{"formula": "La₃SbSe₂", "sg": "C2/m, monoclinic", "xc": "r2SCAN, for the best-conducting or the mean polarisation", "lowest plasmon energy (best-conducting or mean polarization) [eV]": 1.50}
{"formula": "LiTa3O8", "sg": "P21/c", "xc": "r2SCAN, at 300 K with vibrations", "equilibrium volume at 300 K (r2SCAN + phonons) [Å³/atom]": 11.57, "observed": "LiTa3O8 (C2/c): volume 11.41 Å³/atom (diffraction)"}
{"formula": "Sc₂N", "sg": "Fd3̄m, cubic", "case": "spin-orbit: if heavy", "xc": "phonons alone in r2SCAN, at 300 K", "intrinsic (phonon-limited) resistivity ρ at 300 K [μΩ-cm]": 41.59, "electron mean free path λ at 300 K (r2SCAN, with any SOC correction) [nm]": 4.1}
{"formula": "orthorhombic perovskite ScYO₃", "xc": "HSE06 hybrid DFT", "calculated smallest direct gap [eV]": 6.33, "calculated Eg^SOC [eV]": 6.33, "observed": "ScYO3 (phase not stated): band gap 5.8 eV (film, co-sputtered on Ge)"}